## Sn2HfS6, sheet
HSEsol results
calculated direct band gap: 2.332 eV

## NpSi3 (P4/mmm), biaxial ε∥ = +1.6%, (001) plane
DFT-PBEsol results
net magnetic moment μ: 0.00 μ_B/atom

## Tl2ZnF4 (I4/mmm)
WC results
orientationally averaged effective hole mass (harmonic average): 1.603 m_0

## CuC4N6 (P42/mnm)
SCAN+rVV10 results
orientationally averaged effective hole mass (harmonic average): 2.236 m_0
largest atomic spin magnetic moment: 0.727 μ_B
experimental value: CuC4N6 (Pnnm): ordered moment = 1.05 μB (powder, for Cu)

## C2H4O2SSe (Pc)
rev-vdW-DF2 results
calculated VBM–CBM gap: 3.08 eV

## SnO2 (Pbca)
rigid-ion Morse (force field) results
atomic volume: 12.4 Å3/atom
experimental value: SnO2 (P42/mnm): volume = 11.91 Å³/atom (diffraction)

## Ta3TiMn8W4 (Pm-3m)
DFT-r2SCAN results
atomic volume: 13.5 Å3/atom

## Co2AlCu (P4mm)
DFT (LDA) results
remark: without LO-TO splitting
highest Γ-point phonon frequency: 341 cm-1

## C10H12N2 (P21/c)
rVV10 results
atomic volume: 8.5 Å3/atom
experimental value: volume = 9.28 Å³/atom (298 K, diffraction)

## GaAl4AsSb4 (Imm2)
DFT-PBEsol results
atomic volume: 27.9 Å3/atom

## VH4 (Cccm)
DFT (LDA) results
atomic volume: 5.2 Å3/atom

## VSe2 (P63mc)
vdW-DF2 results
heat of formation: -0.64 eV per atom

## Fe5Pt2PdNi2 (P4/mmm)
BLYP results
net magnetic moment μ: 1.62 μ_B/atom

## NbTi3P2 (I4mm)
optB88-vdW results
remark: doubtful: the average over energy may be far from the value at the Fermi level itself, and can even change the other way
density of states within about 0.2 eV of the Fermi energy: 0.665 states/eV per atom

## SrCa3Po4 (Pm-3m)
PET-MAD-S 1.6 (machine-learned potential) results
remark: without LO-TO splitting
highest Γ-point phonon frequency: 136 cm-1

## CaZn (Pm-3m)
DFT-PBEsol results
C44: 32.59 GPa
polycrystalline Poisson's ratio ν (Hill average): 0.233
polycrystalline longitudinal sound velocity: 4.322 km s⁻¹
polycrystalline shear wave velocity: 2.549 km s⁻¹
Debye temperature from elastic constants: 293.1 K

## CeLi2In (Fm-3m)
AM05+SOC results
density of states within about 0.4 eV of the Fermi energy: 2.179 states/eV per atom
largest atomic spin magnetic moment: 0.775 μ_B
maximum on-site orbital magnetic moment (absolute value): 1.063 μ_B

## fcc Ar (Fm-3m), biaxial ε∥ = +1.6%, (111) plane
r2SCAN+D3(BJ) results
calculated VBM–CBM gap: 9.53 eV
experimental value: unstrained Ar (Fm-3m): band gap = 14.16 eV (limit of the j=3/2 exciton series)

## TiBr2Cl (Ama2)
DFT (LDA) results
density of states within about 0.2 eV of the Fermi energy: 0.759 states/eV per atom
electron spin polarization in an energy window around EF: 34.70 %
largest atomic spin magnetic moment: 0.159 μ_B

## Ba3InO (Pm-3m)
DFT (LDA) results
atomic volume: 31.0 Å3/atom

## Pt4Rh2NiAl7 (C2/m)
PET-OMat-S (machine-learned potential) results
remark: without LO-TO splitting
highest Γ-point phonon frequency: 343 cm-1

## InAl7As7P (Cm), biaxial ε∥ = +1.5%, (100) plane
DFT-PBEsol results
orientationally averaged effective hole mass (harmonic average): 0.232 m_0
E(ε) − E(0): 4.834 meV/atom
average in-plane stress (tensile positive): 2.216 GPa

## InAlCl6 (C2)
DD-PBE0 results
calculated direct band gap: 6.714 eV
median optical excitation energy: 12.49 eV

## Cu2CdSiS2Se2 (C2)
DFT-HSE06 results
calculated VBM–CBM gap: 1.89 eV

## Ti3Rh4Ni (P4/mmm)
DFT-r2SCAN results
atomic volume: 14.1 Å3/atom

## AlVO4 (I41/amd)
PET-MAD-S 1.6+D3(BJ) (machine-learned potential) results
bulk modulus: 201 GPa

## La2Pd6In (P-3m1)
DFT-r2SCAN results
C44: 21.87 GPa
polycrystalline Poisson's ratio ν (Hill average): 0.363
polycrystalline longitudinal sound velocity: 3.921 km s⁻¹
polycrystalline shear wave velocity: 1.819 km s⁻¹
Debye temperature from elastic constants: 224.4 K

## MgPb2SeTe2 (Immm)
HSEsol results
calculated direct band gap: 1.297 eV

## Pt2BiN3 (P21)
DFT-HSE06 results
density of states within about 0.4 eV of the Fermi energy: 0.108 states/eV per atom

## CsCrAs2S7 (C2), on the lattice of CsCrP2S7
DFT-r2SCAN results
largest atomic spin magnetic moment: 2.809 μ_B

## Sn4TiSe8Te2 (P3m1)
r2SCAN+rVV10 results
atomic volume: 26.8 Å3/atom

## Na6Si2O7 (P2/c), (001) biaxial strain, ε∥ = +2%, ε⊥ = 0
DFT (LDA) results
calculated direct band gap: 3.203 eV